Simulation summary

Compound; Space group; Case; Theory; Remark; Result; observed
InGaS2; R3m; neutral In monovacancy (VIn), 28-atom host supercell, chemical potentials taken from the elemental phases; MACE-MPA-0 (machine-learned potential); doubtful: it includes the strain energy of another functional's geometry; E_f 2.09 eV; -
AlSb(110) surface; F-43m; film 8.7 angstroms in thickness; DFT-PBEsol; -; E_vac − E_VBM 4.89 eV; ionisation energy 5.22 eV ((110) face)
Ag2CuAl2(001) surface; Immm; film 13.6 angstroms in thickness; DFT-PBE; -; E_vac − EF 4.22 eV; -
Co2P; Pnma; -; PET-OMat-S (machine-learned potential); -; V/N 10.7 A^3/atom; volume 10.92 Å³/atom (diffraction)
Ba4F4ICl3; I4mm; -; HSE06@PBE; -; calculated band gap 5.82 eV; -
Ga2Al2GeO8; Cm; neutral Al monovacancy (VAl) (6-fold site), 26-atom host supercell, chemical potentials taken from the elemental phases; DFT-PBE; -; E_f 12.21 eV; -
beta-GaSe; -; neutral Ga-on-Se antisite (GaSe), 32-atom host supercell, Se-rich regime; PBE+D3(BJ); -; E_f 4.00 eV; -
Co2NiSi6(10-10) surface; P-3m1; film 13.1 angstroms in thickness; DFT (LDA); doubtful: it includes the strain energy of another functional's geometry; surface formation energy 2.22 J/m^2; -
Na4Br3Cl; P4/mmm; neutral Xe at an interstitial site (Xe(i)), biaxially strained by +1% in the (001) plane, supercell of 32 atoms, pure-element chemical potentials; r2SCAN+D4; doubtful: it includes the strain energy of another functional's geometry; E_f 2.82 eV; -
NbCl4; C2/m; Se substituting for Cl (site 1 of 3), 1 in 24; PBE+D3(BJ); -; "lattice parameter a 11.76 angstrom; b-axis lattice constant 6.852 angstrom; cell parameter along the c axis 8.191 angstrom; average of the 2 shortest interatomic distances from the doping site 2.495 angstrom; relative change in mean atomic volume 0.982 %"; -
CdZnTe2; P1; neutral Cu at an interstitial site (Cu(i)), supercell of 32 atoms; DFT-r2SCAN; -; maximum host-atom displacement Δr_max 0.120 angstrom; -
HfZr2TiO8; I-4; Sb replacing Ti (SbTi), substituted fraction x = 1/4; DFT-PBEsol; -; "net spin magnetisation per cell 0.999 Bohr magnetons; largest local magnetic moment (spin contribution) 0.237 Bohr magnetons"; -
In2Ga2P2SbAs; Pm; -; PET-MAD-S 1.6+D3(BJ) (machine-learned potential); -; bulk modulus B0 63 GPa; -
Mn2GaAlSn2; P4mm; neutral Ga monovacancy (VGa), supercell of 24 atoms; DFT-r2SCAN; -; "average DOS within approximately ±0.4 eV of the Fermi level 0.467 states/eV per atom; spin polarization near the Fermi level -32.29 %; net spin magnetisation per cell 26.97 Bohr magnetons; largest local magnetic moment (spin contribution) 3.565 Bohr magnetons"; -
Pb2TeS; R-3m; Cl substituting for S, 1 in 7; DFT (LDA); -; "calculated largest spacing between adjacent energy levels near the Fermi level 0.455 eV; calculated HOMO-LUMO energy gap ΔEHL 0.000 eV"; -
In5P3Sb2; Cm; neutral P-on-In antisite (site 5 of 5), 30-atom cell, from the pure elements; PBEsol+D3(BJ); doubtful: it includes the strain energy of another functional's geometry; E_f 2.31 eV; -
alpha-ZrSi(001) surface; -; film 7.9 angstroms in thickness; DFT-PBEsol; -; E_vac − EF 3.96 eV; -
WMoSe3Te; P3m1; -; rev-vdW-DF2; -; "lattice parameter a 3.358 angstrom; cell parameter along the c axis 13.33 angstrom"; -
Na3Li3Bi2; P-6m2; (11-20) surface, 13.0 Å film; DFT-PBE; -; conduction band minimum below the vacuum level 3.44 eV; -
Ga2PAs; R3m; neutral Ga-on-As antisite (GaAs) (site 2 of 2), 32-atom host supercell, chemical potentials taken from the elemental phases; DFT-PBEsol; doubtful: it includes the strain energy of another functional's geometry; E_f 1.71 eV; -
GaTeCl; Pnnm; -; PBE+D3; doubtful: it includes the strain energy of another functional's geometry; ΔHf -0.77 eV per atom; -
ZrTiC2(010) surface; Pmmn; film 6.8 angstroms in thickness; DFT-PBE; -; "average nearest-neighbor distance ⟨dNN⟩ 2.199 angstrom; film thickness measured between the outermost atomic centers 4.581 angstrom; shortest interatomic contact 2.104 angstrom"; -
Li4SrN2(110) surface; I41/amd; film 6.7 angstroms in thickness; SCAN; -; E_vac − EF 3.09 eV; -
CdGeCl6; R3; 2D form, 2 ML; PBE+D3(BJ); -; calculated band gap 2.52 eV; -